{"formula": "WMo3Te6Se2", "sg": "P-6m2, No. 187", "xc": "r2SCAN+D4", "energy of formation [eV/atom]": -0.36}
{"formula": "PbCeV2O8", "sg": "I-4m2, No. 119", "xc": "DFT (r2SCAN)", "energy of formation [eV/atom]": -2.67}
{"formula": "CaBeC", "sg": "P-6m2", "xc": "DFT (r2SCAN)", "energy of formation [eV/atom]": 0.02}
{"formula": "YPbSn2", "sg": "P4/mmm, No. 123", "xc": "DFT (r2SCAN)", "energy of formation [eV/atom]": -0.38}
{"formula": "ThIrBeSi2", "sg": "I4mm, No. 107", "xc": "rev-vdW-DF2", "energy of formation [eV/atom]": -0.72}
{"formula": "HoAlGeO", "sg": "P4/nmm", "xc": "DFT (r2SCAN)", "energy of formation [eV/atom]": -1.85}
{"formula": "Ca2CuPS", "sg": "P63/mmc, No. 194", "xc": "DFT (r2SCAN)", "energy of formation [eV/atom]": -1.58}
{"formula": "LaHgI5", "sg": "C2/m, No. 12", "xc": "HSE06+D3", "energy of formation [eV/atom]": -1.13}
{"formula": "KTi2Ni3Sb3", "sg": "P3m1, No. 156", "xc": "DFT (r2SCAN)", "energy of formation [eV/atom]": -0.53}
{"formula": "La4O4SeS", "sg": "P-3m1, No. 164", "xc": "DFT (r2SCAN)", "energy of formation [eV/atom]": -3.43}
{"formula": "Hg3ZrTe2Br6", "sg": "R-3m, No. 166", "xc": "r2SCAN+rVV10", "energy of formation [eV/atom]": -0.92}
{"formula": "Nb3V4Pd", "sg": "Im-3m", "xc": "r2SCAN+rVV10", "energy of formation [eV/atom]": -0.06}
{"formula": "BiTeI", "sg": "Pnma", "xc": "r2SCAN+rVV10", "energy of formation [eV/atom]": -0.34, "experiment": "BiTeI (P3m1): formation enthalpy = -82.58 kJ/mol (298 K, EMF data of Aliev and Babanly 2008)"}
{"formula": "SrNi3Cd5", "sg": "I4mm, No. 107", "xc": "DFT (r2SCAN)", "energy of formation [eV/atom]": -0.04}
{"formula": "titanite-type CaGe2O5", "sg": "C2/c, No. 15", "xc": "DFT (r2SCAN)", "energy of formation [eV/atom]": -2.28}
{"formula": "SrPbTi2O6", "sg": "I4mm, No. 107", "xc": "DFT (r2SCAN)", "energy of formation [eV/atom]": -2.99}
{"formula": "RbInH4", "sg": "I41/a, No. 88", "xc": "r2SCAN+rVV10", "energy of formation [eV/atom]": -0.13}
{"formula": "Cs2NiI4", "sg": "P4/mmm, No. 123", "xc": "r2SCAN+rVV10", "energy of formation [eV/atom]": -1.02}
{"formula": "MgAuGa4", "sg": "I4/mcm, No. 140", "xc": "DFT (PBEsol)", "energy of formation [eV/atom]": -0.17}
{"formula": "MgPd5Al3Si", "sg": "R3m, No. 160", "xc": "DFT (r2SCAN)", "energy of formation [eV/atom]": -0.77}
{"formula": "TaW2SbS6", "sg": "C2/m, No. 12", "case": "no spin", "xc": "optB86b-vdW", "energy of formation [eV/atom]": -0.85}
{"formula": "Hg2PCl2", "sg": "C2/m, No. 12", "xc": "r2SCAN+rVV10", "energy of formation [eV/atom]": -0.63}
{"formula": "Pb2In2Te3", "sg": "R-3m", "xc": "r2SCAN+rVV10", "energy of formation [eV/atom]": -0.39}
{"formula": "BaRh2P2", "sg": "I4/mmm", "xc": "DFT (r2SCAN)", "energy of formation [eV/atom]": -1.10}